DFT results

1. Pt₃Zn, (111)-cut slab, thickness t ≈ 9 Å: DFT-PBEsol vacuum work function 5.32 eV
2. Na₄IrO₄(001) surface in I4/m, film 9.4 angstroms in thickness: DFT-PBEsol vacuum work function 3.26 eV
3. RuPdGe₂(100) surface in P2₁, film 14.5 angstroms in thickness: DFT-PBE vacuum work function 4.40 eV
4. aluminum diboride(112̄0) surface in P6/mmm, film 7.5 angstroms in thickness: DFT-PBE vacuum work function 4.88 eV
5. α-titanium(0001) surface, film 11.3 angstroms in thickness: optB88-vdW vacuum work function 4.70 eV [measured: work function 4.6 eV ((0001) face)]
6. Hf₂Au(001) surface in I4/mmm, film 5.8 angstroms in thickness: DFT-r2SCAN vacuum work function 3.93 eV
7. NaPb₃(111) surface in Pm3̄m, film 16.8 angstroms in thickness: DFT-r2SCAN vacuum work function 3.46 eV
8. GeSb2SeTe3, P substituting for Te (next to 3 Ge and 3 Sb) in a sheet, 1 in 12: DFT-PBE (remark: doubtful) vacuum work function 4.71 eV
9. AuGa, (001) film, about 13 Å thick, with Zn for the outermost Ga: RPBE vacuum work function 3.59 eV
10. HfZrTiSe₆ in R3, freestanding sheet, thickness 1 layer: DFT (LDA) vacuum work function 5.51 eV
11. 1T-Nb₂CS₂, freestanding sheet, thickness 1 layer: DFT (LDA) vacuum work function 5.82 eV
12. TiVO4 in I-4m2, (100) surface, 3.7 Å film: DFT-PBE vacuum work function 4.61 eV
13. TiIrO4, (100) film, about 10 Å thick ({110} on the underlying tetragonal axes), with S for the outermost O: DFT-PBEsol vacuum work function 6.19 eV
14. CoCuAl2 in Pmn21, (100) surface, 6.2 Å film: DFT-PBEsol vacuum work function 4.75 eV
15. Bi₃SbSe₃Te₃, V_Te[0] (next to 4 Bi and 2 Sb) in a sheet, cell size N_atoms = 20: DFT-PBEsol (remark: doubtful) vacuum work function 4.91 eV
16. ZrTiSi₄(110) surface in F222, film 6.4 angstroms in thickness: DFT-r2SCAN vacuum work function 3.99 eV